Co₄NaSb₁₂ [Im3̄, No. 204] | r2SCAN | volume: 22.3 Å³ per atom
BaMoP2O8 [C2/m], +2% uniaxial strain along [001] | PBEsol | lattice constant a: 8.371 Å | lattice constant b: 5.231 Å | lattice constant c: 7.923 Å | density: 4.062 g/cm³ | mean distance to the nearest neighbour: 1.682 Å | shortest distance from Ba to its first shell of neighbours: 2.810 Å [expt.: BaMoP2O8 (C2/m): a = 8.178, b = 5.278, c = 7.802 Å (2 K, high-resolution neutron powder diffraction, on the paper's own axes)]
Mg2Pb [Fm-3m] | PET-OMat-S (machine-learned potential) (remark: without LO-TO splitting) | top optical phonon: 194 cm⁻¹
V2Se5 [I4/mmm] | PET-OMAD-S (machine-learned potential) | volume: 33.2 Å³ per atom
niobium molybdenum selenide (NbMoSe$_{4}$), freestanding sheet, +2.25% biaxial strain in its plane | GFN1-xTB (tight binding) | density of states within about 0.2 eV of the Fermi level: 0.790 states/eV per atom | energy relative to the unstrained cell: 7.974 meV/atom | mean in-plane stress, positive in tension: 1.610 N/m
tetragonal LaCuOSe [P4/nmm], +2% uniaxial strain along [100] | PBEsol | energy relative to the unstrained cell: 2.894 meV/atom | uniaxial stress, positive in tension: 2.704 GPa
rhombohedral hafnium tantalum niobium carbide (Hf$_{2}$Ta$_{2}$NbC$_{5}$) [R$\bar{3}$m] | optB88-vdW (remark: doubtful: it includes the strain energy of another functional's geometry) | energy of formation: -0.86 eV per atom
tetragonal potassium scandium oxide (KScO$_{2}$) [I4$_{1}$/amd] | r2SCAN (remark: doubtful: it includes the strain energy of another functional's geometry) | energy of formation: -2.67 eV per atom
MnCr2O4 [I41md], +3% biaxial strain in the (100) plane | HSEsol | computed band gap: 3.74 eV [expt.: unstrained MnCr2O4 (Fd-3m): band gap 2.5 eV (single crystal, 10 K, optical conductivity onset from reflectivity)]
monoclinic CuSbCl$_{4}$ [C2/m] | PET-OMat-S+D3(BJ) (machine-learned potential) | lowest optical phonon at the zone centre (negative if imaginary): -75.23 cm⁻¹
trigonal hafnium zirconium titanium oxide (HfZrTiO$_{6}$) [P3m1] | PBE | volume: 10.5 Å³ per atom
trigonal Ga$_{4}$TeSe$_{2}$S [P3m1] | PBE+D3(BJ) | elastic constant C13: 10.81 GPa | elastic constant C33: 40.27 GPa | elastic constant C44: 9.87 GPa | Poisson's ratio (Hill average): 0.246